compound; space group; case; functional; remark; result; measured
ZrMoN2; P-6m2; +1% biaxial strain in the (0001) plane; SevenNet-l3i5 (machine-learned potential); -; atomic volume 11.4 A^3/atom; -
fcc scandium dihydride; -; -; PBEsol; without LO-TO splitting; ω_max(Γ) 1208 cm⁻¹; -
ordered VS₁.₅Se₀.₅; -; 2D sheet; WC; -; "electronic density of states near the Fermi level (within about 0.2 eV) 0.429 states/eV per atom; spin polarization around the Fermi energy -34.66 %; maximum site-projected spin moment 0.804 μ_B"; -
Ga4TeSe3; P3m1; +2.4% biaxial strain in the (0001) plane; PBE+D3(BJ); -; atomic volume 26.5 A^3/atom; -
La2CdSn; Amm2; -; WC; -; "electronic density of states near the Fermi level (within about 0.2 eV) 1.330 states/eV per atom; mean magnitude of the group velocity on the Fermi surface 1.820 10⁵ m/s"; -
Li2Mn2CoO8; C2/m; +1% biaxial strain in the (001) plane; PBEsol; doubtful; net magnetic moment μ 0.23 μB per atom; -
Al₃P₂As; P3m1, no. 156; -; LDA; -; CBM effective mass 0.32 m₀; -
ordered Zr₀.₅Ti₀.₅S₂; R3̄m, no. 166; -; optB88-vdW; -; electronic density of states near the Fermi level (within about 0.2 eV) 0.428 states/eV per atom; -
In₂GaAlSe₆; P6̄m2, no. 187; -; PBE; doubtful; "elastic modulus C44 27.20 GPa; polycrystalline Poisson's ratio ν (Hill average) 0.350; polycrystalline longitudinal sound velocity 3.964 km/s; transverse elastic wave velocity in the polycrystal 1.904 km/s; Debye temperature derived from elastic moduli 216.6 K"; -
tetragonal BaTiO3; P4mm; -; PBE; -; atomic volume 13.5 A^3/atom; volume 12.86 Å³/atom (diffraction)
ordered Sn₀.₅Ge₀.₅; F222, no. 22; -2.4% (100) biaxial strain; PBEsol; -; "electronic density of states near the Fermi level (within about 0.2 eV) 0.423 states/eV per atom; mean in-plane stress σ_∥ (positive = tensile) -3.094 GPa"; -
GeSi2N4; Pm; -2.25% biaxial strain in the (010) plane; GFN1-xTB (tight binding); -; "directional harmonic mean hole mass ⟨1/m_h*⟩⁻¹ 1.892 m₀; strain energy 13.79 meV/atom; mean in-plane stress σ_∥ (positive = tensile) -8.491 GPa"; -
hcp Zn; P63/mmc; -; PBEsol; -; "crystallographic density D_x 7.549 g/cm^3; avg. NN distance r_NN 2.584 Å; lattice parameter a 2.584 Å; cell length c 4.972 Å; avg. NN distance at the Zn site (12 neighbors) 2.742 Å"; density 7.1 g/cm³ (hcp, 298 K), a = 2.665, c = 4.947 Å (hcp, 298 K)
BaPbCuO₃; Imm2, no. 44; under 2.5 GPa pressure; PBE; -; atomic volume 16.3 A^3/atom; -
PbTi₂HfO₆; P4/mmm, no. 123; -; PBEsol; -; atomic volume 11.4 A^3/atom; -
SnGe2SiO8; C2; +3% biaxial strain in the (100) plane; HSE06@PBE; -; computed band gap 4.75 eV; -